Simulation summary

crystal & space group & case & theory & result & observed \\
\hline
WO$_{3}$ & Pm-3m, cubic & - & PET-OMAD-S (machine-learned potential) & volume 13.8 Å³ per atom & WO3 (P21/c): volume = 13.22 Å³/atom (diffraction) \\
B2 YZn & - & - & PBEsol & density of states within about 0.2 eV of the Fermi level 1.155 states/eV per atom; mean Fermi velocity 2.881 10⁵ m/s; shear modulus (Hill average) 35.23 GPa; Young's modulus (Hill average) 89.90 GPa; elastic constant C11 97.03 GPa; elastic constant C12 51.75 GPa & C11 = 99.7 GPa (single crystal, single-crystal measurement), C12 = 46.5 GPa (single crystal, single-crystal measurement) \\
ScGaAl2N4 & Pm & +5.4% shear strain between [001] and [010] & r2SCAN & calculated smallest direct gap 3.770 eV & - \\
Ta3VN4O4 & Cm & on the lattice of Ta3NbN4O4 & PBEsol & mean electron effective mass 1.09 electron masses & - \\
WMoAl10 & P312 & +3.38% shear strain between [11-20] and [1-100] & LAK & density of states within about 0.4 eV of the Fermi level 0.169 states/eV per atom & - \\
RbNbF$_{3}$ & Pm-3m, cubic & P = 12 GPa & PET-MAD-S 1.6 (machine-learned potential) & volume 14.1 Å³ per atom & - \\
V$_{2}$OsB$_{2}$ & P4/mnc, tetragonal & - & PBE & largest spin moment on one atom 0.000 μB & - \\
CaSrSn2O6 & I-42m & - & PBE+D3 & mean electron effective mass 0.28 electron masses & - \\